{"compound": "HfSnO3", "space_group": "R-3", "method": "rev-vdW-DF2", "average volume per atom [Å³/atom]": 17.2}
{"compound": "GaAlO3", "space_group": "R-3c", "method": "PBE", "average volume per atom [Å³/atom]": 9.5}
{"compound": "double perovskite Pb2MgTeO6", "space_group": "Fm-3m", "system": "-0.5% equibiaxial strain in (001)", "method": "CHGNet 0.3.0 (machine-learned potential)", "average volume per atom [Å³/atom]": 13.1, "expt.": "unstrained Pb2MgTeO6 (Fm-3m): volume 12.79 Å³/atom (diffraction)"}
{"compound": "MgZnF4", "space_group": "P-421m", "system": "+1% biaxial strain in the (001) plane", "method": "PBE", "average volume per atom [Å³/atom]": 11.9}
{"compound": "ordered Cd0.5Zn0.5O", "space_group": "P3m1", "method": "PBEsol", "average volume per atom [Å³/atom]": 13.9}
{"compound": "Zn2Na2SiSe", "space_group": "P4mm", "system": "+3% equibiaxial strain in (001)", "method": "PET-OMAD-S (machine-learned potential)", "average volume per atom [Å³/atom]": 21.1}
{"compound": "VTiBe4", "space_group": "F-43m", "method": "CHGNet 0.3.0 (machine-learned potential)", "average volume per atom [Å³/atom]": 10.4}
{"compound": "ZrBaS3", "space_group": "P6_3/mmc", "method": "PET-OMat-S (machine-learned potential)", "average volume per atom [Å³/atom]": 26.0}
{"compound": "Mo2WN3", "space_group": "P6_3/mmc", "method": "PBEsol", "average volume per atom [Å³/atom]": 9.8}
{"compound": "laitakarite (Bi4Se3)", "space_group": "R-3m", "system": "+3% equibiaxial strain in (11-20)", "method": "PBE+D3(BJ)", "average volume per atom [Å³/atom]": 30.9, "expt.": "unstrained Bi4Se3 (R-3m): volume 30.08 Å³/atom (diffraction)"}
{"compound": "tetragonal PbTiO3", "space_group": "P4mm", "method": "MACE-MPA-0+D3(BJ) (machine-learned potential)", "average volume per atom [Å³/atom]": 13.0, "expt.": "volume 12.66 Å³/atom (90 K, diffraction)"}
{"compound": "α-MnTe", "space_group": "P63/mmc", "method": "PBE", "remark": "not the ground state", "average volume per atom [Å³/atom]": 22.8, "expt.": "volume 25.25 Å³/atom (diffraction)"}
{"compound": "ZrSSe", "space_group": "P-6m2", "method": "PBE+D3(BJ)", "average volume per atom [Å³/atom]": 22.9}
{"compound": "TiSiO4", "space_group": "Cmmm", "method": "LDA", "average volume per atom [Å³/atom]": 8.9}
{"compound": "TiTaHfN3", "space_group": "Imm2", "method": "PBE", "average volume per atom [Å³/atom]": 10.8}
{"compound": "Ga2YBN4", "space_group": "P3m1", "method": "PET-MAD-S 1.6 (machine-learned potential)", "average volume per atom [Å³/atom]": 11.7}
{"compound": "Ga2TaScAs2", "space_group": "F222", "system": "+1% equibiaxial strain in (100)", "method": "SevenNet-l3i5 (machine-learned potential)", "average volume per atom [Å³/atom]": 18.1}
{"compound": "AlGa5As6", "space_group": "Cm", "method": "PBE+D3", "average volume per atom [Å³/atom]": 23.7}
{"compound": "LuAu2", "space_group": "I4/mmm", "method": "MACE-MPA-0 (machine-learned potential)", "average volume per atom [Å³/atom]": 20.2}
{"compound": "WS3", "space_group": "P4/nmm", "method": "LDA", "average volume per atom [Å³/atom]": 27.1}
{"compound": "ordered Ge0.625Si0.375", "space_group": "P3m1", "system": "at p = 1.5 GPa", "method": "PBEsol", "average volume per atom [Å³/atom]": 21.2}
{"compound": "Sn2MnLiF11", "space_group": "C2/m", "method": "PBE+U", "average volume per atom [Å³/atom]": 14.2}
{"compound": "Pt3CaBaO8", "space_group": "R3m", "method": "SevenNet-0 (machine-learned potential)", "average volume per atom [Å³/atom]": 14.8}
{"compound": "TaZrAlC3", "space_group": "C2/c", "method": "SevenNet-0 (machine-learned potential)", "average volume per atom [Å³/atom]": 11.5}